Relaxed structures from a DFT study of Gd on Li's site in LiNbO3 (R3c)

They can include metastable forms and reference structures, such as a clean host or a free molecule. Learned potentials proposed many of the starting structures, and made any amorphous part.

A periodic cell (GdLi15Nb16O48, charge +2), relaxed in r2SCAN with forces of up to 0.25 eV/Å left:
80
Lattice="-5.1376 -8.8986 0 -10.2753 0 0 -5.1376 -2.9662 -9.2559" pbc="T T T"
Li -12.826 -7.374 -9.211
Li -7.747 -7.414 -9.215
Li -10.251 -2.997 -9.219
Nb -17.835 -10.346 -8.538
Nb -12.933 -10.271 -8.537
Nb -15.458 -6.069 -8.535
Nb -10.273 -5.929 -8.482
O -9.338 -10.625 -7.8
O -14.799 -4.395 -7.795
O -6.681 -2.782 -7.795
O -14.56 -10.538 -7.629
O -17.249 -8.813 -7.624
O -12.161 -8.818 -7.625
O -14.424 -7.346 -7.623
O -9.283 -7.309 -7.636
O -11.967 -6.109 -7.64
O -6.835 -6.123 -7.63
O -9.577 -4.384 -7.635
O -11.826 -2.851 -7.63
Li -10.247 -8.936 -6.998
Li -12.885 -4.449 -6.999
Li -7.686 -4.41 -6.999
Li -15.407 -8.901 -6.83
Nb -5.134 -2.963 -6.269
Nb -12.843 -7.408 -6.193
Nb -7.707 -7.416 -6.196
Nb -10.273 -2.963 -6.196
O -10.924 -10.301 -5.434
O -8.675 -8.811 -5.358
O -13.574 -5.879 -5.352
O -6.159 -4.307 -5.428
O -13.737 -3.181 -5.426
O -8.583 -3.105 -5.351
O -16.096 -10.337 -5.292
O -13.828 -8.772 -5.295
O -16.319 -7.585 -5.285
O -11.158 -7.568 -5.325
O -8.413 -5.87 -5.333
O -11.259 -4.352 -5.336
Li -12.787 -10.369 -4.663
Li -5.172 -5.887 -4.653
Li -12.858 -1.529 -4.652
Li -10.273 -5.929 -4.639
Nb -10.275 -8.866 -3.967
Nb -12.81 -4.461 -3.968
Nb -7.732 -4.464 -3.968
Nb -15.408 -8.894 -3.889
O -11.927 -9.121 -3.098
O -6.688 -5.765 -3.092
O -4.261 -4.613 -3.081
O -12.213 -2.907 -3.092
O -6.991 -2.899 -3.082
O -4.157 -1.388 -3.079
O -9.569 -7.365 -3.037
O -11.868 -5.824 -3.037
O -9.385 -4.605 -3.039
O -6.751 -9.071 -2.887
O -14.751 -7.423 -2.87
O -9.329 -1.311 -2.872
Li -5.134 -2.966 -2.351
Li -12.816 -7.473 -2.303
Li -7.662 -7.373 -2.306
Li -10.339 -2.952 -2.297
Nb -10.269 -5.929 -1.653
Nb -5.098 -5.754 -1.652
Nb -7.577 -1.603 -1.656
Nb -2.74 -1.531 -1.653
O -13.259 -8.83 -0.775
O -6.267 -7.075 -0.774
O -11.299 -1.889 -0.767
O -8.362 -8.869 -0.693
O -11.218 -7.284 -0.709
O -13.783 -6.118 -0.682
O -8.63 -6.067 -0.699
O -10.975 -4.434 -0.707
O -5.867 -4.317 -0.716
O -3.609 -2.919 -0.72
O -8.688 -2.797 -0.687
O -5.948 -1.665 -0.712
Gd -15.403 -8.897 -0.395

A periodic cell (GdLi15Nb16O48, charge +1, atomic moments summing to 0.9 μB), relaxed in r2SCAN with forces of up to 0.24 eV/Å left:
80
Lattice="-5.1376 -8.8986 0 -10.2753 0 0 -5.1376 -2.9662 -9.2559" pbc="T T T"
Li -12.803 -7.403 -9.232
Li -7.731 -7.392 -9.232
Li -10.257 -3.008 -9.224
Nb -12.939 -10.305 -8.567
Nb -17.844 -10.338 -8.54
Nb -15.444 -6.054 -8.542
Nb -10.263 -5.973 -8.521
O -9.354 -10.615 -7.819
O -14.785 -4.383 -7.815
O -6.684 -2.805 -7.804
O -14.58 -10.512 -7.614
O -17.238 -8.825 -7.603
O -12.206 -8.844 -7.574
O -14.438 -7.338 -7.612
O -9.275 -7.326 -7.624
O -11.965 -6.094 -7.628
O -6.821 -6.134 -7.624
O -9.606 -4.4 -7.604
O -11.843 -2.843 -7.625
Li -10.267 -8.955 -7.033
Li -12.875 -4.444 -7.018
Li -7.689 -4.429 -7.042
Li -15.404 -8.899 -6.834
Nb -5.142 -2.965 -6.292
Nb -12.817 -7.401 -6.228
Nb -7.704 -7.418 -6.19
Nb -10.238 -2.961 -6.237
O -10.923 -10.3 -5.445
O -13.583 -5.858 -5.354
O -6.152 -4.312 -5.431
O -13.747 -3.164 -5.443
O -16.094 -10.329 -5.267
O -8.661 -8.82 -5.34
O -16.329 -7.576 -5.258
O -11.138 -7.561 -5.327
O -8.412 -5.867 -5.336
O -11.262 -4.31 -5.303
O -8.567 -3.09 -5.342
O -13.817 -8.703 -5.217
Li -12.768 -10.345 -4.686
Li -10.273 -5.91 -4.668
Li -5.167 -5.877 -4.688
Li -12.855 -1.565 -4.676
Nb -10.272 -8.862 -3.971
Nb -12.811 -4.484 -4.004
Nb -7.725 -4.459 -3.967
Nb -15.401 -8.943 -3.92
O -11.926 -9.132 -3.102
O -6.699 -5.768 -3.089
O -4.272 -4.594 -3.083
O -12.248 -2.909 -3.073
O -6.977 -2.91 -3.073
O -4.176 -1.384 -3.071
O -9.567 -7.369 -3.03
O -11.875 -5.836 -3.038
O -9.385 -4.607 -3.044
O -9.329 -1.336 -2.855
O -6.745 -9.049 -2.808
O -14.781 -7.457 -2.773
Li -12.817 -7.496 -2.327
Li -7.657 -7.362 -2.305
Li -10.365 -2.968 -2.332
Li -5.123 -2.983 -2.327
Nb -10.284 -5.929 -1.656
Nb -5.055 -5.782 -1.693
Nb -7.581 -1.612 -1.651
Nb -2.717 -1.513 -1.686
O -13.259 -8.844 -0.766
O -11.288 -1.888 -0.755
O -8.397 -8.863 -0.671
O -11.224 -7.29 -0.711
O -6.287 -7.02 -0.709
O -13.754 -6.1 -0.669
O -8.653 -6.057 -0.697
O -10.981 -4.433 -0.711
O -5.846 -4.319 -0.701
O -3.592 -2.877 -0.677
O -8.671 -2.828 -0.682
O -5.956 -1.661 -0.71
Gd -15.418 -8.864 -0.467

A periodic cell (GdLi15Nb16O48, charge +1, atomic moments summing to 0.9 μB), relaxed in r2SCAN with forces of up to 0.26 eV/Å left:
80
Lattice="-5.1376 -8.8986 0 -10.2753 0 0 -5.1376 -2.9662 -9.2559" pbc="T T T"
Li -7.736 -7.413 -9.241
Li -12.836 -7.345 -9.245
Li -10.26 -2.975 -9.235
Nb -17.821 -10.366 -8.571
Nb -15.436 -6.106 -8.607
Nb -12.94 -10.263 -8.55
Nb -10.282 -5.924 -8.496
O -9.36 -10.605 -7.79
O -14.842 -4.385 -7.758
O -6.71 -2.779 -7.799
O -11.977 -6.107 -7.652
O -14.565 -10.537 -7.638
O -17.273 -8.836 -7.595
O -12.16 -8.818 -7.631
O -14.418 -7.36 -7.634
O -9.303 -7.31 -7.649
O -6.839 -6.124 -7.642
O -9.575 -4.388 -7.636
O -11.829 -2.87 -7.631
Li -10.243 -8.957 -7.044
Li -12.901 -4.461 -7.017
Li -7.664 -4.42 -7.035
Li -15.42 -8.908 -6.847
Nb -7.676 -7.394 -6.256
Nb -5.113 -2.975 -6.299
Nb -12.865 -7.407 -6.207
Nb -10.279 -2.966 -6.205
O -10.948 -10.301 -5.446
O -13.582 -5.867 -5.366
O -6.16 -4.285 -5.402
O -13.729 -3.164 -5.419
O -8.592 -3.09 -5.354
O -16.1 -10.338 -5.303
O -13.837 -8.778 -5.304
O -8.682 -8.762 -5.321
O -16.306 -7.583 -5.303
O -11.184 -7.561 -5.33
O -8.435 -5.869 -5.345
O -11.26 -4.356 -5.334
Li -12.784 -10.366 -4.706
Li -10.275 -5.945 -4.661
Li -5.175 -5.879 -4.661
Li -12.851 -1.506 -4.655
Nb -10.265 -8.9 -4.031
Nb -12.818 -4.456 -3.968
Nb -7.725 -4.497 -4.016
Nb -15.425 -8.885 -3.898
O -11.952 -9.132 -3.105
O -6.693 -5.79 -3.099
O -4.271 -4.612 -3.086
O -12.213 -2.907 -3.094
O -4.179 -1.412 -3.089
O -9.618 -7.388 -3.02
O -11.895 -5.826 -3.043
O -9.404 -4.601 -3.048
O -7.033 -2.947 -3.028
O -6.785 -9.073 -2.927
O -14.751 -7.413 -2.894
O -9.356 -1.299 -2.875
Li -5.154 -2.985 -2.353
Li -12.811 -7.477 -2.312
Li -7.679 -7.384 -2.327
Li -10.328 -2.95 -2.31
Nb -10.24 -5.924 -1.715
Nb -5.11 -5.768 -1.659
Nb -7.557 -1.565 -1.712
Nb -2.758 -1.524 -1.664
O -13.276 -8.795 -0.765
O -6.265 -7.1 -0.781
O -11.335 -1.875 -0.776
O -8.388 -8.861 -0.713
O -11.229 -7.235 -0.676
O -13.802 -6.103 -0.683
O -8.62 -6.06 -0.713
O -10.998 -4.436 -0.718
O -5.875 -4.326 -0.722
O -3.624 -2.916 -0.731
O -8.734 -2.736 -0.675
O -5.96 -1.661 -0.71
Gd -15.397 -8.921 -0.364

A periodic cell (GdLi37Nb38O114, charge +2), relaxed in r2SCAN with forces of up to 0.12 eV/Å left:
190
Lattice="7.7065 10.3818 4.6279 12.8441 -1.4831 -4.6279 -5.1376 11.8649 -4.6279" pbc="T T T"
O 8.318 8.95 -7.798
O 6.16 10.568 -7.797
O 8.64 11.627 -7.798
Li 5.142 8.927 -6.977
Li 10.248 8.888 -6.977
Li 7.729 13.329 -6.977
Nb 7.705 10.38 -6.263
Nb 10.295 5.939 -6.217
Nb 2.564 10.36 -6.218
Nb 10.259 14.845 -6.217
O 12.138 3.113 -5.37
O 6.807 5.759 -5.357
O 9.576 7.486 -5.382
O 6.706 9.025 -5.412
O -0.805 10.178 -5.371
O 4.263 10.21 -5.381
O 9.38 10.194 -5.412
O 7.032 11.925 -5.412
O 12.159 11.914 -5.357
O 9.278 13.449 -5.382
O 4.152 13.471 -5.357
O 11.784 17.854 -5.37
O 9.283 4.582 -5.346
O 11.959 5.787 -5.341
O 4.447 7.462 -5.347
O 1.599 8.995 -5.342
O 11.864 9.019 -5.347
O 1.895 11.916 -5.346
O 11.94 14.648 -5.346
O 6.807 14.665 -5.346
O 9.559 16.363 -5.342
Li 10.267 3.008 -4.618
Li 2.571 7.402 -4.606
Li 7.698 7.428 -4.623
Li 12.854 7.425 -4.606
Li 0.039 11.851 -4.619
Li 5.152 11.865 -4.623
Li 10.268 11.852 -4.623
Li 7.693 16.318 -4.606
Li 12.811 16.287 -4.619
Nb 10.175 0.105 -3.927
Nb 7.722 4.465 -3.919
Nb 12.845 4.465 -3.898
Nb 0.012 8.889 -3.899
Nb 5.134 8.909 -3.924
Nb 10.266 8.89 -3.924
Nb 2.573 13.325 -3.919
Nb 7.716 13.343 -3.924
Nb -2.427 13.38 -3.926
Nb 12.82 13.354 -3.919
Nb 15.369 17.658 -3.927
Nb 10.259 17.79 -3.898
O 13.839 3.084 -3.05
O 6.023 4.287 -3.053
O 6.141 7.552 -3.056
O -1.681 8.719 -3.05
O 10.938 10.441 -3.055
O 13.825 11.972 -3.053
O 6.037 13.151 -3.056
O 3.269 14.886 -3.053
O 8.555 -0.15 -3.031
O 5.818 1.549 -3.049
O 10.959 1.575 -3.032
O 3.547 3.077 -3.033
O 8.695 3.097 -3.041
O 11.169 4.288 -3.027
O 3.255 5.982 -3.048
O 8.393 5.999 -3.038
O 13.532 6.01 -3.046
O 1.007 7.522 -3.046
O 11.263 7.543 -3.046
O 3.469 8.72 -3.046
O 8.591 8.728 -3.048
O 13.74 8.726 -3.049
O 0.697 10.429 -3.027
O 5.83 10.441 -3.048
O 16.111 10.433 -3.033
O -1.547 11.967 -3.033
O 3.567 11.977 -3.038
O 8.695 11.975 -3.048
O 0.902 13.167 -3.041
O 11.156 13.167 -3.038
O 16.298 13.164 -3.049
O -1.84 14.911 -3.03
O 8.385 14.88 -3.045
O 13.519 14.88 -3.041
O 1 16.432 -3.049
O 6.121 16.436 -3.049
O 11.251 16.428 -3.027
O 16.401 16.383 -3.031
O 3.458 17.635 -3.033
O 8.578 17.612 -3.046
O 13.705 17.601 -3.032
O 10.959 19.342 -3.05
Li 7.688 1.502 -2.281
Li 10.275 5.95 -2.308
Li 15.36 5.9 -2.311
Li -0.001 5.994 -2.311
Li 5.142 5.958 -2.312
Li 2.583 10.373 -2.308
Li 7.706 10.381 -2.309
Li 12.819 10.373 -2.312
Li 0.025 14.837 -2.281
Li 5.156 14.813 -2.312
Li 10.259 14.822 -2.308
Li 15.404 14.806 -2.281
Li 7.76 19.25 -2.311
Nb 0.034 3.138 -1.68
Nb 17.814 7.36 -1.679
Nb 5.268 20.645 -1.68
Nb 5.178 3.004 -1.63
Nb 10.282 2.967 -1.596
Nb 2.566 7.419 -1.597
Nb 7.704 7.421 -1.6
Nb 12.842 7.411 -1.597
Nb -0.003 11.858 -1.597
Nb 5.144 11.863 -1.6
Nb 10.27 11.859 -1.6
Nb 15.359 11.881 -1.63
Nb 2.581 16.258 -1.63
Nb 7.71 16.314 -1.597
Nb 12.838 16.318 -1.596
O 2.133 0.063 -0.783
O 19.429 10.714 -0.784
O 1.555 20.368 -0.783
O 4.197 1.638 -0.706
O 1.624 2.77 -0.707
O 6.83 2.794 -0.736
O 4.443 4.514 -0.74
O 9.572 4.526 -0.726
O 1.572 6.055 -0.728
O 6.712 6.054 -0.739
O 11.842 6.052 -0.737
O 4.246 7.225 -0.746
O 14.519 7.234 -0.727
O 9.377 7.259 -0.719
O 17.338 8.922 -0.708
O 1.888 8.964 -0.737
O 7.016 8.958 -0.703
O 12.171 8.965 -0.747
O 4.165 10.496 -0.719
O 9.283 10.495 -0.702
O 14.419 10.49 -0.739
O 1.701 11.694 -0.726
O 6.818 11.692 -0.702
O 11.95 11.685 -0.739
O 17.033 11.716 -0.705
O 4.455 13.406 -0.739
O 9.575 13.39 -0.719
O 14.716 13.418 -0.737
O 1.571 14.934 -0.736
O 11.843 14.925 -0.726
O 6.7 14.957 -0.746
O 4.255 16.142 -0.739
O 9.386 16.129 -0.737
O 1.888 17.793 -0.707
O 7.026 17.856 -0.728
O 4.154 19.454 -0.708
Li 2.557 4.467 0.02
Li 7.69 4.453 0.006
Li 5.127 8.868 -0.03
Li 10.308 8.905 -0.032
Li 15.403 8.881 0.02
Li 12.848 13.333 0.006
Li 2.579 13.36 0.006
Li 7.683 13.374 -0.031
Li 5.158 17.798 0.02
Nb 5.12 5.912 0.698
Nb 10.246 5.885 0.681
Nb 2.541 10.429 0.682
Nb 7.705 10.381 0.702
Nb 12.868 10.377 0.697
Nb 10.328 14.83 0.682
Nb 5.127 14.854 0.698
O 5.785 7.477 1.54
O 11.18 10.17 1.539
O 6.15 13.497 1.54
O 3.449 5.748 1.59
O 10.992 7.464 1.555
O 3.536 8.994 1.555
O 13.846 9.013 1.589
O 8.588 14.685 1.555
O 5.821 16.383 1.59
O 8.664 9.067 1.707
O 6.086 10.208 1.704
O 8.364 11.869 1.708
Li 7.645 7.409 2.307
Li 10.312 11.814 2.307
Li 5.162 11.92 2.306
Gd 7.704 10.379 4.256

A periodic cell (GdLi37Nb38O114, charge +1, atomic moments summing to 0.9 μB), relaxed in r2SCAN:
190
Lattice="7.7065 10.3818 4.6279 12.8441 -1.4831 -4.6279 -5.1376 11.8649 -4.6279" pbc="T T T"
O 8.33 8.966 -7.822
O 6.163 10.553 -7.808
O 8.631 11.63 -7.819
Li 5.146 8.929 -6.991
Li 10.25 8.894 -6.994
Li 7.728 13.323 -6.998
Nb 7.709 10.383 -6.288
Nb 10.291 5.941 -6.228
Nb 2.569 10.374 -6.226
Nb 10.261 14.847 -6.227
O 12.151 3.119 -5.357
O 6.811 5.767 -5.361
O 11.953 5.797 -5.35
O 4.451 7.468 -5.353
O 9.569 7.492 -5.391
O 6.712 9.03 -5.426
O -0.8 10.176 -5.377
O 4.268 10.219 -5.384
O 9.383 10.197 -5.432
O 7.038 11.927 -5.427
O 12.156 11.914 -5.358
O 9.281 13.447 -5.385
O 11.945 14.652 -5.352
O 11.777 17.859 -5.378
O 9.284 4.58 -5.349
O 1.606 8.999 -5.35
O 11.868 9.02 -5.349
O 1.888 11.916 -5.34
O 4.148 13.475 -5.348
O 6.803 14.673 -5.336
O 9.554 16.357 -5.349
Li 10.291 2.996 -4.64
Li 2.578 7.406 -4.612
Li 7.696 7.43 -4.63
Li 12.86 7.415 -4.612
Li 0.036 11.85 -4.623
Li 5.157 11.871 -4.626
Li 10.268 11.853 -4.631
Li 7.696 16.325 -4.609
Li 12.812 16.303 -4.635
Nb 10.188 0.098 -3.927
Nb 12.823 4.427 -3.928
Nb 7.72 4.458 -3.925
Nb 0.017 8.895 -3.908
Nb 5.138 8.914 -3.936
Nb 10.261 8.891 -3.941
Nb 2.578 13.329 -3.919
Nb 7.722 13.341 -3.935
Nb -2.434 13.378 -3.935
Nb 12.826 13.361 -3.927
Nb 15.371 17.681 -3.934
Nb 10.285 17.794 -3.919
O 5.812 1.542 -3.058
O 6.018 4.283 -3.063
O 3.262 6 -3.062
O 13.511 6.008 -3.058
O 1.007 7.523 -3.052
O 11.245 7.548 -3.052
O 6.143 7.555 -3.068
O -1.676 8.725 -3.056
O 3.478 8.735 -3.054
O 13.732 8.73 -3.065
O 10.926 10.443 -3.058
O 13.822 11.973 -3.063
O 6.043 13.146 -3.061
O 16.302 13.165 -3.058
O 3.271 14.889 -3.055
O 1.002 16.427 -3.054
O 6.122 16.436 -3.058
O 8.586 17.604 -3.063
O 8.547 -0.145 -3.022
O 10.944 1.572 -3.001
O 3.541 3.074 -3.039
O 8.681 3.097 -3.032
O 13.841 3.079 -3.048
O 11.156 4.288 -3.019
O 8.39 5.994 -3.041
O 8.586 8.734 -3.05
O 0.701 10.429 -3.031
O 5.841 10.443 -3.05
O 16.112 10.432 -3.04
O -1.541 11.965 -3.037
O 3.568 11.978 -3.036
O 8.693 11.972 -3.048
O 0.904 13.171 -3.04
O 11.161 13.183 -3.045
O -1.835 14.897 -3.022
O 8.39 14.871 -3.048
O 13.528 14.886 -3.045
O 11.259 16.427 -3.034
O 16.4 16.395 -3.036
O 3.453 17.64 -3.035
O 13.711 17.61 -3.033
O 10.961 19.339 -3.045
Li 7.684 1.498 -2.285
Li 10.272 5.945 -2.314
Li 15.356 5.894 -2.327
Li -0.006 5.984 -2.302
Li 5.14 5.96 -2.319
Li 2.583 10.373 -2.312
Li 7.707 10.381 -2.317
Li 12.815 10.366 -2.317
Li 0.027 14.837 -2.285
Li 5.165 14.814 -2.314
Li 10.265 14.828 -2.313
Li 15.41 14.812 -2.291
Li 7.772 19.246 -2.324
Nb 0.078 3.107 -1.713
Nb 17.816 7.4 -1.694
Nb 5.268 20.634 -1.686
Nb 5.172 3.001 -1.637
Nb 10.285 2.968 -1.599
Nb 2.571 7.409 -1.611
Nb 7.701 7.419 -1.615
Nb 12.847 7.391 -1.622
Nb -0.004 11.862 -1.603
Nb 5.15 11.862 -1.602
Nb 10.281 11.862 -1.612
Nb 15.358 11.88 -1.636
Nb 2.583 16.267 -1.631
Nb 7.72 16.326 -1.614
Nb 12.844 16.322 -1.602
O 2.14 0.05 -0.78
O 4.253 7.226 -0.755
O 1.898 8.968 -0.753
O 12.173 8.959 -0.763
O 11.963 11.686 -0.753
O 6.703 14.965 -0.76
O 9.395 16.136 -0.753
O 1.553 20.368 -0.778
O 4.199 1.63 -0.713
O 1.654 2.782 -0.697
O 6.824 2.791 -0.741
O 4.436 4.506 -0.747
O 9.56 4.53 -0.727
O 6.701 6.044 -0.749
O 1.587 6.064 -0.722
O 11.834 6.054 -0.743
O 14.513 7.236 -0.732
O 9.37 7.266 -0.719
O 7.001 8.946 -0.696
O 17.301 8.922 -0.68
O 4.174 10.496 -0.718
O 9.303 10.527 -0.66
O 14.419 10.485 -0.75
O 19.392 10.754 -0.731
O 1.704 11.697 -0.736
O 6.82 11.696 -0.687
O 17.011 11.721 -0.697
O 4.459 13.409 -0.746
O 9.58 13.398 -0.723
O 14.71 13.423 -0.748
O 1.574 14.933 -0.746
O 11.856 14.93 -0.732
O 4.258 16.146 -0.746
O 1.888 17.794 -0.71
O 7.028 17.856 -0.734
O 4.163 19.439 -0.71
Li 5.113 8.845 -0.053
Li 10.335 8.905 -0.059
Li 7.683 13.398 -0.082
Li 2.56 4.469 0.023
Li 7.683 4.452 -0.003
Li 15.393 8.882 0.024
Li 12.85 13.332 -0.001
Li 2.581 13.363 -0.002
Li 5.159 17.799 0.019
Nb 5.129 5.911 0.69
Nb 10.242 5.88 0.671
Nb 7.707 10.346 0.68
Nb 2.535 10.427 0.671
Nb 12.867 10.369 0.682
Nb 10.328 14.832 0.669
Nb 5.133 14.855 0.691
O 5.783 7.469 1.538
O 10.999 7.456 1.548
O 3.522 8.993 1.548
O 11.183 10.162 1.532
O 6.154 13.503 1.534
O 8.595 14.705 1.54
O 3.448 5.737 1.579
O 13.848 9.008 1.581
O 5.82 16.391 1.581
O 8.666 9.05 1.719
O 6.074 10.211 1.771
O 8.325 11.821 1.823
Li 7.635 7.403 2.303
Li 10.311 11.8 2.297
Li 5.168 11.93 2.305
Gd 7.696 10.412 4.171

A periodic cell (GdLi15Nb16O48, charge +2), relaxed in HSE06 with forces of up to 0.16 eV/Å left:
80
Lattice="-5.1376 -8.8986 0 -10.2753 0 0 -5.1376 -2.9662 -9.2559" pbc="T T T"
Li -12.823 -7.376 -9.239
Li -7.745 -7.41 -9.244
Li -10.255 -2.996 -9.246
Nb -17.848 -10.349 -8.535
Nb -12.926 -10.28 -8.533
Nb -15.453 -6.056 -8.532
Nb -10.273 -5.929 -8.479
O -9.306 -10.658 -7.794
O -14.843 -4.409 -7.79
O -6.669 -2.737 -7.79
O -14.51 -10.572 -7.626
O -17.304 -8.842 -7.621
O -12.218 -8.838 -7.62
O -14.42 -7.285 -7.621
O -9.273 -7.255 -7.63
O -6.788 -6.165 -7.625
O -11.925 -6.145 -7.634
O -9.628 -4.404 -7.629
O -11.815 -2.792 -7.624
Li -10.251 -8.934 -7.02
Li -12.879 -4.446 -7.022
Li -7.685 -4.416 -7.021
Li -15.406 -8.901 -6.861
Nb -5.136 -2.964 -6.267
Nb -12.847 -7.409 -6.188
Nb -7.705 -7.415 -6.189
Nb -10.274 -2.959 -6.19
O -10.873 -10.323 -5.424
O -6.168 -4.253 -5.419
O -13.782 -3.213 -5.414
O -16.047 -10.352 -5.288
O -8.689 -8.752 -5.347
O -13.84 -8.722 -5.29
O -16.357 -7.62 -5.278
O -11.203 -7.606 -5.313
O -13.517 -5.897 -5.343
O -8.358 -5.888 -5.322
O -11.271 -4.294 -5.324
O -8.628 -3.145 -5.339
Li -12.783 -10.371 -4.691
Li -10.273 -5.928 -4.663
Li -5.171 -5.881 -4.682
Li -12.861 -1.53 -4.68
Nb -10.271 -8.866 -3.956
Nb -12.814 -4.462 -3.956
Nb -7.73 -4.459 -3.956
Nb -15.408 -8.894 -3.879
O -11.882 -9.154 -3.092
O -6.683 -5.712 -3.085
O -4.225 -4.657 -3.062
O -12.26 -2.929 -3.086
O -7.047 -2.911 -3.062
O -4.138 -1.334 -3.06
O -9.627 -7.383 -3.025
O -11.855 -5.764 -3.026
O -9.34 -4.648 -3.028
O -6.714 -9.106 -2.889
O -14.798 -7.438 -2.875
O -9.316 -1.263 -2.876
Li -5.133 -2.966 -2.379
Li -12.818 -7.471 -2.331
Li -7.663 -7.376 -2.333
Li -10.333 -2.951 -2.326
Nb -10.271 -5.928 -1.637
Nb -5.104 -5.765 -1.645
Nb -7.582 -1.592 -1.649
Nb -2.729 -1.532 -1.646
O -13.245 -8.841 -0.773
O -6.267 -7.058 -0.772
O -11.314 -1.895 -0.763
O -8.314 -8.898 -0.696
O -11.243 -7.227 -0.701
O -13.832 -6.147 -0.683
O -8.669 -6.115 -0.691
O -10.915 -4.441 -0.701
O -5.81 -4.341 -0.712
O -3.618 -2.858 -0.716
O -8.689 -2.742 -0.691
O -5.997 -1.702 -0.706
Gd -15.404 -8.895 -0.417

A periodic cell (GdLi15Nb16O48, charge +1, net moment 1 μB), relaxed in HSE06 with forces of up to 0.19 eV/Å left:
80
Lattice="-5.1376 -8.8986 0 -10.2753 0 0 -5.1376 -2.9662 -9.2559" pbc="T T T"
Li -10.232 -3.019 -9.238
Nb -12.919 -10.296 -8.564
Nb -17.856 -10.351 -8.542
Nb -15.455 -6.039 -8.543
Nb -10.267 -5.978 -8.536
O -9.321 -10.645 -7.804
O -14.834 -4.4 -7.805
O -6.673 -2.751 -7.788
O -14.528 -10.562 -7.626
O -12.257 -8.852 -7.574
O -17.306 -8.849 -7.617
O -14.426 -7.269 -7.621
O -9.257 -7.266 -7.63
O -6.785 -6.168 -7.621
O -11.918 -6.136 -7.631
O -9.656 -4.408 -7.628
O -11.835 -2.795 -7.624
Li -10.26 -8.937 -7.03
Li -12.867 -4.451 -7.021
Li -7.708 -4.421 -7.048
Li -15.401 -8.902 -6.866
Nb -5.142 -2.962 -6.284
Nb -12.818 -7.399 -6.23
Nb -7.707 -7.415 -6.193
Nb -10.241 -2.966 -6.25
O -10.88 -10.325 -5.43
O -6.161 -4.259 -5.42
O -13.787 -3.197 -5.427
O -16.034 -10.347 -5.292
O -8.686 -8.756 -5.342
O -16.367 -7.619 -5.275
O -11.178 -7.605 -5.33
O -13.512 -5.869 -5.348
O -8.362 -5.886 -5.331
O -11.274 -4.266 -5.317
O -8.615 -3.15 -5.342
O -13.833 -8.641 -5.224
Li -12.786 -10.349 -4.689
Li -10.279 -5.911 -4.68
Li -5.161 -5.883 -4.701
Li -12.84 -1.545 -4.677
Nb -10.276 -8.859 -3.965
Nb -12.805 -4.473 -4.003
Nb -7.727 -4.457 -3.964
Nb -15.399 -8.947 -3.933
O -11.885 -9.153 -3.095
O -6.689 -5.714 -3.085
O -4.227 -4.646 -3.073
O -12.279 -2.926 -3.08
O -7.036 -2.917 -3.065
O -4.154 -1.332 -3.064
O -9.629 -7.384 -3.027
O -11.852 -5.771 -3.04
O -9.339 -4.651 -3.038
O -9.299 -1.288 -2.898
O -6.725 -9.1 -2.834
O -14.851 -7.453 -2.783
Li -12.832 -7.486 -2.335
Li -7.652 -7.373 -2.32
Li -10.359 -2.955 -2.35
Li -5.122 -2.983 -2.349
Nb -5.054 -5.802 -1.704
Nb -2.709 -1.502 -1.687
Nb -10.29 -5.927 -1.648
Nb -7.587 -1.602 -1.649
O -13.251 -8.854 -0.771
O -11.3 -1.904 -0.76
O -8.326 -8.884 -0.677
O -11.258 -7.23 -0.712
O -6.299 -6.989 -0.7
O -13.806 -6.146 -0.682
O -8.701 -6.113 -0.693
O -10.919 -4.442 -0.71
O -5.782 -4.333 -0.703
O -8.677 -2.768 -0.696
O -3.598 -2.824 -0.694
O -6.002 -1.69 -0.712
Gd -15.428 -8.865 -0.467
Li -7.659 -4.423 -0.015
Li -2.613 -4.435 -0.006

A periodic cell (GdLi15Nb16O48, charge +2), relaxed in DD-RSH-CAM with forces of up to 0.23 eV/Å left:
80
Lattice="-5.1376 -8.8986 0 -10.2753 0 0 -5.1376 -2.9662 -9.2559" pbc="T T T"
Li -7.747 -7.408 -9.25
Li -10.256 -2.999 -9.252
Li -12.819 -7.376 -9.246
Nb -17.847 -10.352 -8.536
Nb -12.922 -10.28 -8.535
Nb -15.456 -6.052 -8.535
Nb -10.273 -5.929 -8.479
O -9.288 -10.672 -7.787
O -14.863 -4.417 -7.782
O -6.666 -2.713 -7.782
O -14.492 -10.589 -7.623
O -17.328 -8.848 -7.618
O -12.242 -8.839 -7.619
O -14.414 -7.26 -7.619
O -9.265 -7.234 -7.627
O -11.909 -6.162 -7.631
O -6.776 -6.184 -7.623
O -9.651 -4.408 -7.626
O -11.805 -2.772 -7.622
Li -10.253 -8.93 -7.024
Li -12.875 -4.447 -7.026
Li -7.687 -4.419 -7.025
Li -15.406 -8.9 -6.872
Nb -5.137 -2.964 -6.271
Nb -12.844 -7.41 -6.189
Nb -7.705 -7.413 -6.19
Nb -10.275 -2.962 -6.191
O -10.852 -10.328 -5.42
O -6.174 -4.233 -5.415
O -13.797 -3.229 -5.411
O -16.025 -10.356 -5.29
O -13.847 -8.701 -5.292
O -8.697 -8.729 -5.341
O -16.371 -7.637 -5.281
O -11.216 -7.624 -5.311
O -13.492 -5.901 -5.337
O -8.336 -5.893 -5.32
O -11.278 -4.273 -5.321
O -8.644 -3.164 -5.333
Li -12.781 -10.371 -4.7
Li -10.273 -5.929 -4.674
Li -5.172 -5.88 -4.692
Li -12.861 -1.531 -4.69
Nb -10.273 -8.865 -3.953
Nb -12.812 -4.461 -3.954
Nb -7.731 -4.462 -3.955
Nb -15.409 -8.894 -3.88
O -11.869 -9.172 -3.089
O -6.674 -5.692 -3.084
O -4.211 -4.672 -3.059
O -12.282 -2.931 -3.084
O -7.068 -2.916 -3.058
O -4.129 -1.314 -3.056
O -9.651 -7.386 -3.023
O -11.845 -5.742 -3.023
O -9.326 -4.668 -3.026
O -6.703 -9.118 -2.893
O -14.816 -7.44 -2.879
O -9.31 -1.246 -2.881
Li -5.133 -2.965 -2.385
Li -12.82 -7.473 -2.336
Li -7.66 -7.377 -2.339
Li -10.333 -2.948 -2.332
Nb -10.271 -5.928 -1.635
Nb -5.103 -5.767 -1.643
Nb -7.586 -1.592 -1.645
Nb -2.724 -1.528 -1.641
O -13.226 -8.844 -0.773
O -6.275 -7.038 -0.773
O -11.326 -1.912 -0.764
O -8.294 -8.9 -0.694
O -11.256 -7.203 -0.702
O -13.846 -6.165 -0.681
O -8.684 -6.138 -0.691
O -10.888 -4.443 -0.701
O -5.786 -4.346 -0.707
O -3.623 -2.836 -0.711
O -8.696 -2.723 -0.689
O -6.014 -1.719 -0.702
Gd -15.409 -8.901 -0.415
